Q: What does PBEsol give for InGa3N3As in Cm (+3% biaxial strain in the (010) plane) (remark: without LO-TO splitting)?
A: The highest phonon wavenumber at q = 0 (without LO–TO splitting) is 557 cm⁻¹.

Task: estimate the SevenNet-0 (machine-learned potential) result for ordered ZnSe0.8Te0.2 in R3m, no. 160 (remark: without LO-TO splitting).
Answer: highest phonon wavenumber at q = 0 (without LO–TO splitting) 209 cm⁻¹

Q: What does r2SCAN give for AcInSe2 in P21/m, no. 11 (remark: without LO-TO splitting)?
A: The highest phonon wavenumber at q = 0 (without LO–TO splitting) is 187 cm⁻¹.

Q: What does rVV10 give for InGaS2Se in Cmc21 (-2.25% uniaxial strain along [010]) (remark: without LO-TO splitting)?
A: The highest phonon wavenumber at q = 0 (without LO–TO splitting) is 353 cm⁻¹.

Q: What does vdW-DF-cx give for Sc2RhNi in P4/mmm, no. 123 (remark: without LO-TO splitting)?
A: The highest phonon wavenumber at q = 0 (without LO–TO splitting) is 308 cm⁻¹.

Q: What does r2SCAN give for BaPb3O4 in I4mm, no. 107 (remark: doubtful: it relaxed to a cell whose proportions differ from the given one's by over 8%; without LO-TO splitting)?
A: The highest phonon wavenumber at q = 0 (without LO–TO splitting) is 466 cm⁻¹.

Task: estimate the SevenNet-l3i5 (machine-learned potential) result for TiIrGe in P-6m2, no. 187 (remark: without LO-TO splitting).
Answer: highest phonon wavenumber at q = 0 (without LO–TO splitting) 201 cm⁻¹

Task: estimate the r2SCAN result for Al2PBi in Pmc21, no. 26 (remark: without LO-TO splitting).
Answer: highest phonon wavenumber at q = 0 (without LO–TO splitting) 418 cm⁻¹

Q: What does HSE06 give for Cu2HgSiSe4 in I-42m, no. 121 (-3% equibiaxial strain in (001)) (remark: without LO-TO splitting)?
A: The highest phonon wavenumber at q = 0 (without LO–TO splitting) is 440 cm⁻¹.

Q: What does PBEsol give for WNbMo4 in P-3m1, no. 164 (remark: without LO-TO splitting)?
A: The highest phonon wavenumber at q = 0 (without LO–TO splitting) is 252 cm⁻¹.

Q: What does PET-OMat-S (machine-learned potential) give for ordered Ga0.75Al0.25N in R3m, no. 160 (under uniaxial strain of +0.8% in the [11-20] direction) (remark: without LO-TO splitting)?
A: The highest phonon wavenumber at q = 0 (without LO–TO splitting) is 750 cm⁻¹.

Q: What does PBEsol give for GdRu2 in Fd-3m (remark: not the ground state; without LO-TO splitting)?
A: The highest phonon wavenumber at q = 0 (without LO–TO splitting) is 260 cm⁻¹.

Q: What does r2SCAN give for cubic perovskite SrFeO3 (under uniaxial strain of +1.5% in the [001] direction) (remark: without LO-TO splitting)?
A: The highest phonon wavenumber at q = 0 (without LO–TO splitting) is 540 cm⁻¹.
In experiments on unstrained SrFeO3 (cubic perovskite, Pm-3m), the highest zone-centre phonon is 559 cm⁻¹ (300 K, far-infrared ellipsometry).

Q: What does PBEsol give for LaAuS2 in Pmma, no. 51 (remark: without LO-TO splitting)?
A: The highest phonon wavenumber at q = 0 (without LO–TO splitting) is 339 cm⁻¹.

Task: estimate the AM05 result for Mg7In in Fm-3m, no. 225 (remark: without LO-TO splitting).
Answer: highest phonon wavenumber at q = 0 (without LO–TO splitting) 272 cm⁻¹

Q: What does optPBE-vdW give for ZnHg5Se4Te2 in P3m1, no. 156 (remark: without LO-TO splitting)?
A: The highest phonon wavenumber at q = 0 (without LO–TO splitting) is 168 cm⁻¹.

Q: What does LDA give for BaCuP in P-6m2, no. 187 (remark: without LO-TO splitting)?
A: The highest phonon wavenumber at q = 0 (without LO–TO splitting) is 258 cm⁻¹.

Task: estimate the r2SCAN result for L12 Mn3Ge in Pm-3m (remark: without LO-TO splitting).
Answer: highest phonon wavenumber at q = 0 (without LO–TO splitting) 263 cm⁻¹

Task: estimate the r2SCAN+D3(BJ)-ATM result for Li2CdI4 in P-42m, no. 111 ((001) plane strained biaxially by +2.4%, remaining dimensions unchanged) (remark: without LO-TO splitting).
Answer: highest phonon wavenumber at q = 0 (without LO–TO splitting) 292 cm⁻¹

Task: estimate the WC result for KNa2P in Pmmn, no. 59 (+0.75% equibiaxial strain in (001)) (remark: without LO-TO splitting).
Answer: highest phonon wavenumber at q = 0 (without LO–TO splitting) 228 cm⁻¹

Task: estimate the r2SCAN result for NaICl2 in P63/mmc, no. 194 (remark: without LO-TO splitting).
Answer: highest phonon wavenumber at q = 0 (without LO–TO splitting) 288 cm⁻¹

Q: What does PBEsol give for SrY2F8 in C2/m (-1.5% uniaxial strain along [001]) (remark: without LO-TO splitting)?
A: The highest phonon wavenumber at q = 0 (without LO–TO splitting) is 452 cm⁻¹.

Q: What does MACE-MPA-0 (machine-learned potential) give for Sn5SSe2Te2 in I4mm, no. 107 (remark: without LO-TO splitting)?
A: The highest phonon wavenumber at q = 0 (without LO–TO splitting) is 199 cm⁻¹.

Task: estimate the r2SCAN result for BaZnO2 in P3121 (-2.4% uniaxial strain along [0001]) (remark: without LO-TO splitting).
Answer: highest phonon wavenumber at q = 0 (without LO–TO splitting) 630 cm⁻¹

Task: estimate the GFN1-xTB (tight binding) result for 2H-NbSe2 in P63/mmc (remark: without LO-TO splitting).
Answer: highest phonon wavenumber at q = 0 (without LO–TO splitting) 270 cm⁻¹

Task: estimate the PBEsol result for HfPtPd2 in P4/mmm (remark: without LO-TO splitting).
Answer: highest phonon wavenumber at q = 0 (without LO–TO splitting) 202 cm⁻¹

Q: What does r2SCAN+D3(BJ) give for BiSbAs2 in R3m, no. 160 (under uniaxial strain of -0.5% in the [1-100] direction) (remark: without LO-TO splitting)?
A: The highest phonon wavenumber at q = 0 (without LO–TO splitting) is 220 cm⁻¹.

Q: What does PBEsol give for BaMgC2O6 in R-3 (remark: without LO-TO splitting)?
A: The highest phonon wavenumber at q = 0 (without LO–TO splitting) is 1439 cm⁻¹.

Q: What does r2SCAN give for Ta2WSiC4 in P3m1 (remark: without LO-TO splitting)?
A: The highest phonon wavenumber at q = 0 (without LO–TO splitting) is 734 cm⁻¹.

Q: What does PBEsol give for Ga4AlN2As3 in R3m, no. 160 (+1% equibiaxial strain in (0001)) (remark: without LO-TO splitting)?
A: The highest phonon wavenumber at q = 0 (without LO–TO splitting) is 677 cm⁻¹.

Task: estimate the r2SCAN result for BaAu2SiTe3Se in P1, no. 1 (under uniaxial strain of +0.8% in the [100] direction) (remark: without LO-TO splitting).
Answer: highest phonon wavenumber at q = 0 (without LO–TO splitting) 383 cm⁻¹

Task: estimate the PET-OMAD-S (machine-learned potential) result for YSc4AlN6 in P-3m1, no. 164 (remark: without LO-TO splitting).
Answer: highest phonon wavenumber at q = 0 (without LO–TO splitting) 654 cm⁻¹